Simulation summary

cubic BaLu2O4 (Fd-3m) / hybrid DFT (HSE06) / bulk modulus B 118 GPa
orthorhombic WN (tungsten mononitride) (Pnma) / PET-OMAD-S (machine-learned potential) / bulk modulus B 354 GPa; vs experiment: WN (P-6m2): bulk modulus = 383 GPa
hexagonal LaPd2Ag3 (P6/mmm) / SevenNet-l3i5 (machine-learned potential) / bulk modulus B 95 GPa
rhombohedral GaAl6As7 (R3m) / DFT (PBEsol) / bulk modulus B 72 GPa
tetragonal NaCuAsO4 (I-4) / MACE-MPA-0 (machine-learned potential) / bulk modulus B 41 GPa
NaCaCdP (F-43m) / PET-OMAD-S (machine-learned potential) / bulk modulus B 38 GPa
MgZnCd2Te4 (Pm) / DFT (PBEsol) / bulk modulus B 42 GPa
monoclinic Ta10PdPt (C2/m) / PET-OMAD-S (machine-learned potential) / bulk modulus B 200 GPa
orthorhombic Ca3SrO4 (Cmmm) / MACE-MPA-0 (machine-learned potential) / bulk modulus B 102 GPa
orthorhombic Sr3In2SnGe (Imm2) / SevenNet-l3i5 (machine-learned potential) / bulk modulus B 34 GPa
Na2CaSnBr6 (R3) / MACE-MPA-0 (machine-learned potential) / bulk modulus B 19 GPa
monoclinic SnGe2Se6 (C2/c) / MACE-MPA-0+D3(BJ) (machine-learned potential) / bulk modulus B 25 GPa
trigonal Mg2Zn2S3Te (P3m1) / PET-MAD-S 1.6 (machine-learned potential) / bulk modulus B 56 GPa
monoclinic Cs5F4Br (C2/m) / PET-MAD-S 1.6 (machine-learned potential) / bulk modulus B 17 GPa
Ti5Co (P4/mmm) / DFT (PBEsol) / bulk modulus B 132 GPa
cubic TiCuCoAl (F-43m) / DFT (PBEsol) / bulk modulus B 173 GPa
orthorhombic LaAgPt2Tl2 (Cccm) / hybrid DFT (HSE06) / bulk modulus B 101 GPa
tetragonal Pd4PtAg4 (I4/mmm) / MACE-MPA-0 (machine-learned potential) / bulk modulus B 121 GPa
TaNiSi4 (R-3m) / DFT (PBEsol) / bulk modulus B 162 GPa
AgCuSb (F-43m) / DFT (PBEsol) / bulk modulus B 96 GPa
tetragonal Cs4BaSr3Bi4 (I-42m) / PBE0+SOC / bulk modulus B 13 GPa
tetragonal Ti5MoSb2 (P-4m2) / DFT (PBEsol) / bulk modulus B 148 GPa
Sr2IrPtIn4 (Amm2) / DFT (PBEsol) / bulk modulus B 63 GPa
Ta2WB6 (R-3m) / hybrid DFT (HSE06) / bulk modulus B 317 GPa